PBEsol+DMFT predicts that YFe2 (space group Fd-3m) has a maximum PM-phase persistent d-shell moment of 1.141 μB, a maximum instantaneous local moment of a d shell of 2.089 μB and a quasiparticle mass renormalization of 2.527.
r²SCAN predicts that scandium hafnium nickel silicide (ScHfNi4Si2) (space group Amm2) has a bulk elastic modulus of 172 GPa.
PBEsol+DMFT gives the Hf-Ti-Mn-Pd compound Hf6TiMnPd4 (space group I4mm) (remark: not the ground state) a maximum PM-phase persistent d-shell moment of 2.952 μB and a maximum instantaneous local moment of a d shell of 3.281 μB.
RPA@PBEsol gives zirconium vanadium nickel germanide (ZrVNi2Ge4) (space group P4mm) (remark: doubtful: it includes the strain energy of another functional's geometry) an enthalpy of formation of -0.4 eV/atom.
HSE predicts that copper manganese tin sulfide (Cu2MnSnS4) (space group Aem2) (on the lattice of Cu2HgSnS4) has a net spin moment of 0.6 μB per atom. As measured, unstrained Cu2MnSnS4 (I-42m) has a saturation moment per atom of 0.5875 μB (in a saturating field, 1.4 K, vibrating-sample magnetometry).
GGA-PBEsol gives ordered Ba0.5Sr0.5ZrAs2O8 (space group C2/m) (+1.2% shear strain between [010] and [001]) a strain energy Es of 0.190 meV/atom and a shearing stress (τ) of 0.332 GPa.
PBE+U gives SrLa2FeO5 (space group I4/mcm) a lattice parameter along the a axis of 6.875 Å and a lattice constant c of 11.75 Å.
Stillinger-Weber (force field) gives ordered Cd0.75Hg0.25S0.5Te0.5 (space group R3m) (remark: without LO-TO splitting) a maximum zone-center phonon frequency (no LO-TO splitting) of 349 cm^-1.
r²SCAN gives Ba2AlGaSn2H2 (space group P3m1) a mh* (harmonic average over directions) of 0.135 m_e.
GGA-PBEsol predicts that ordered Cs0.5K0.5O (space group C2/c) has an enthalpy of formation of -1.1 eV/atom.
GGA-PBEsol predicts that ordered Mg0.25Zn0.75Se (space group Cm) (Cm order with 42% unlike pairs) has a calculated energy gap of 1.4 eV.
HSE predicts that AsBaBiO6 (space group P312) (remark: doubtful) has a mh* (harmonic average over directions) of 7.667 m_e.